Calculated properties

Formula & Symmetry & Case & Theory & Remark & Result & expt. \\
\hline
LaVO4 & P21/c & - & DFT-PBE & - & enthalpy of formation -3.03 eV per atom & - \\
Cu$_2$Y & #74 & - & MS2 & - & mean atomic volume 17.4 Å³/atom & volume = 18.07 Å³/atom (diffraction) \\
wurtzite ZnS & P63mc & - & r²SCAN+D4 & - & mean atomic volume 19.4 Å³/atom & volume = 19.81 Å³/atom (diffraction) \\
MAX-phase Ti$_2$GeC & - & - & r²SCAN+D3 & - & enthalpy of formation -0.92 eV per atom & - \\
CsCl-type caesium iodide & #221 & - & PET-OMat (a learned potential that was trained on PBE), at its own relaxed structure and not DFT's & - & mean atomic volume 51.0 Å³/atom & volume = 47.62 Å³/atom (diffraction) \\
CdYCsSe$_3$ & #63 & - & B3LYP & - & theoretical VBM–CBM gap 3.30 eV & optical gap = 2.54 eV (for light along the 11.1 Å axis, at an unstated temperature, by optical absorption, on a single crystal) \\
FeAl2O4 & Fd-3m & - & r²SCAN+U & - & K$_0$ 206 GPa & bulk modulus = 210.3 GPa (hercinite, adiabatic) \\
C15 Fe$_2$Lu & - & - & B3LYP & - & unit-cell parameter a 7.374 Å & a = 7.217 Å (MgCu2 type) \\
Mn$_2$BaSb$_2$ & #139 & - & HSEsol & in its own antiferromagnetic order & magnetic moment 0.00 Bohr magnetons per atom & - \\
monticellite (CaMgSiO4) & Pnma & - & r²SCAN, at 300 K with vibrations & - & mean atomic volume 12.3 Å³/atom & volume = 12.24 Å³/atom (diffraction) \\
indium tribromide & #12 & - & vdW-DF2 & - & mean atomic volume 34.7 Å³/atom & volume = 30.33 Å³/atom (diffraction) \\
tetragonal lead titanium oxide & #99 & - & r²SCAN+rVV10 & - & unit-cell parameter a 3.876 Å; length of lattice vector c 4.209 Å & a = 3.904, c = 4.151 Å (tetragonal) \\
claudetite (diarsenic trioxide) & - & - & DFT-HSE06 & - & theoretical minimum direct energy gap 5.62 eV & band gap = 4.0 eV (monoclinic) \\
barium chromate(V) & #166 & on the r2SCAN+U structure & r²SCAN+U with independent particles and r²SCAN+U's gap & - & electronic dielectric constant 5.14 & - \\
rock-salt strontium sulphide & - & - & HSEsol & - & TO phonon frequency at Γ 189 cm^-1 & zone-centre TO phonon = 185 cm⁻¹ \\
disodium metasilicate & #36 & - & BEEF-vdW, with its ensemble's spread & - & enthalpy of formation -2.39 eV per atom & formation enthalpy = -1554.9 kJ/mol (298 K) \\